Computed values

| crystal | space group | case | theory | result | lab value |
|---|---|---|---|---|---|
| δ-GaSe | P63mc, #186 | under uniaxial strain of -2% in the [1-100] direction | r2SCAN+D3(BJ) | cell volume per atom 24.3 Å^3/atom | unstrained GaSe (P63mc): volume 24.41 Å³/atom (diffraction) |
| Be4Se3O | P-43m, #215 | under uniaxial strain of +2% in the [110] direction | SOGGA11-X | calculated direct band gap 4.438 eV | - |
| Cs4Au2PSb | Amm2 | - | DFT (PBEsol) | lowest ω_opt(Γ) (< 0 if imaginary) 27.44 cm^-1 | - |
| manganese germanide (Mn2Ge) | P63/mmc, #194 | ε_biax = -1% in the (0001) plane | SevenNet-0 (machine-learned potential) | cell volume per atom 12.5 Å^3/atom | - |
| ordered In0.4Ga0.4Al0.2Sb | R3m, #160 | - | BEEF-vdW | cell volume per atom 33.3 Å^3/atom | - |
| Hf2NbCN | R3m | - | DFT (PBEsol) | cell volume per atom 13.5 Å^3/atom | - |
| Li4S3OH4 | Pm | - | PBE0 | cell volume per atom 13.4 Å^3/atom | - |
| CuGeSbTe | R3m, #160 | - | r2SCAN meta-GGA | electronic density of states near the Fermi level (within about 0.2 eV) 0.178 states/eV per atom; ⟨v_F⟩ 5.012 10⁵ m/s | - |